Computed values

## Mg2Pd3Sn (space group P-3m1)
BEEF-vdW results
density of states within about 0.2 eV of the Fermi energy: 0.344 states/eV per atom

## BaSrCd4 (space group F-43m)
rMS-RPBEl results
remark: doubtful: it includes the strain energy of another functional's geometry
formation energy from the elements: -0.3 eV atom⁻¹

## Ba2ZrRuO6 (space group Fm-3m), neutral Zr-on-Ba antisite, 30-atom cell, from the pure elements
DFT-r2SCAN results
defect formation energy: 1.0 eV

## Cs2NbBr2I4 (space group C2/m), (110) facet, 20.4 Å thin film
DFT-r2SCAN results
γ_surf: 0.1 J/m^2

## Ga4NP2As (space group P3m1), (11-20) surface, 5.6 Å film
DFT-PBEsol results
ionization potential: 5.4 eV

## SrMnSn (space group P4/nmm)
r2SCANh results
theoretical largest energy gap near the Fermi level: 0.448 eV
theoretical energy gap between occupied and unoccupied states: 0.448 eV
largest local spin magnetic moment μ_spin: 4.492 Bohr magnetons

## Sn2HgS3 (space group I4/mmm), V(Hg) (q = 0), 30-atom simulation cell, with respect to the elemental phases
DFT-r2SCAN results
defect formation energy: -0.2 eV

## Sr2Au4ZnAl3 (space group P-4m2), Ag(Au) (site 2 of 3), 25% Ag doping
AM05 results
density of states within about 0.4 eV of the Fermi energy: 0.505 states/eV per atom

## La2AgSi (space group P21/m), (010) facet, 6.6 Å thin film
DFT-HSE06 results
E_vac − E_F: 2.8 eV

## TaNb2CN2 (space group P3m1), V(Nb) (q = 0) (site 1 of 4), 48-atom simulation cell, with respect to the elemental phases
r2SCAN-L results
remark: doubtful: it includes the strain energy of another functional's geometry
defect formation energy: 3.4 eV

## AgC2S2O6F6 (space group P-1)
r2SCAN+D3(BJ) results
formation energy from the elements: -1.4 eV atom⁻¹

## GeTiTe3, I(Te) in a sheet, substituted fraction x = 1/24
DFT (LDA) results
remark: doubtful: it includes the strain energy of another functional's geometry
substitution energy E_sub: -1.1 eV

## Al2BP3 (space group Imm2), (100) surface, 7.2 Å film
DFT (LDA) results
ionization potential: 5.7 eV

## Ag2Cu7Al3 (space group Imm2), V(Al) (q = 0) (next to 2 Ag and 10 Cu), 36-atom simulation cell, with respect to the elemental phases
DFT-r2SCAN results
defect formation energy: 1.7 eV

## NbSn3S7Se (space group P3m1), As(Se), substituted fraction x = 1/4
r2SCAN+D3(BJ) results
lattice parameter a: 3.609 Å
c-axis lattice parameter: 23.98 Å
⟨d⟩ from the doped site to its 3 NNs: 2.591 Å
change in cell volume per atom: -0.065 %

## monoclinic GeO2, (001) facet, 4.4 Å thin film
DFT-HSE06 results
ionization potential: 8.2 eV

## CaAl2O4 (space group P21/m), (010) facet, 9.4 Å thin film
PET-OMat-S (machine-learned potential) results
γ_surf: 0.9 J/m^2

## Si2CGe (space group Cm)
vdW-DF3-opt2 results
density of states within about 0.2 eV of the Fermi energy: 0.094 states/eV per atom

## Na2TiTeO6 (space group R3), N(O) (site 2 of 2), substituted fraction x = 1/18
DFT-r2SCAN results
theoretical largest energy gap near the Fermi level: 1.317 eV
theoretical energy gap between occupied and unoccupied states: 1.317 eV

## TaCo2 (space group Fd-3m), Re substituting for Co, 1 in 16
DFT-HSE06 results
density of states within about 0.4 eV of the Fermi energy: 0.460 states/eV per atom
spin polarization near E_F: 38.38 %
largest local spin magnetic moment μ_spin: 2.179 Bohr magnetons

## Ti3TaC3 (space group Cmcm)
DFT-r2SCAN results
formation energy from the elements: -0.9 eV atom⁻¹

## FeAl (space group Pm-3m)
DFT-PBEsol results
density of states within about 0.4 eV of the Fermi energy: 1.166 states/eV per atom
spin polarization near E_F: -60.45 %
largest local spin magnetic moment μ_spin: 0.722 Bohr magnetons
measured: ordered moment = 0 μB (for Fe)

## Pd2B (space group Pnnm)
MVS results
density of states within about 0.4 eV of the Fermi energy: 0.255 states/eV per atom

## ScIr6Si4 (space group P-6m2), Bi substituting for Si (6-fold site), 1 in 12
DFT-PBEsol results
substitution energy E_sub: 3.9 eV

## Sc4As3Te (space group Cmmm), Zr substituting for Sc (next to 5 As and 1 Te), 1 in 16
MACE-MPA-0 (machine-learned potential) results
substitution energy E_sub: 0.6 eV

## IrGaGe2 (space group Cmcm), (010) facet, 12.8 Å thin film
r2SCAN+SOC results
density of states within about 0.2 eV of the Fermi energy: 0.361 states/eV per atom

## ZnAg5Nb2S8 (space group C222), far pair
PET-OMat-S+D3(BJ) (machine-learned potential) results
E_int of the pair (< 0 for attraction): 0.442 eV

## PdAgZn2 (space group Fm-3m), Pt(Pd), substituted fraction x = 1/8
r2SCAN+SOC results
substitution energy E_sub: -0.1 eV

## Cd3Zn2Se2Te3 (space group Imm2), (100) facet, 4.3 Å thin film
DFT-r2SCAN results
γ_surf: 0.2 J/m^2

## MoSi2-type Ti2Pd, Bi(Pd), substituted fraction x = 1/9
vdW-DF2 results
density of states within about 0.4 eV of the Fermi energy: 0.940 states/eV per atom

## V11Ru (space group Immm), (001) facet, 6.2 Å thin film
SOGGA results
remark: doubtful: it includes the strain energy of another functional's geometry
γ_surf: 3.1 J/m^2

## La2AgSi3 (space group Fmmm), Y(La) (next to 4 Ag and 8 Si), substituted fraction x = 1/8
r2SCAN+SOC results
remark: doubtful: it includes the strain energy of another functional's geometry
substitution energy E_sub: 0.3 eV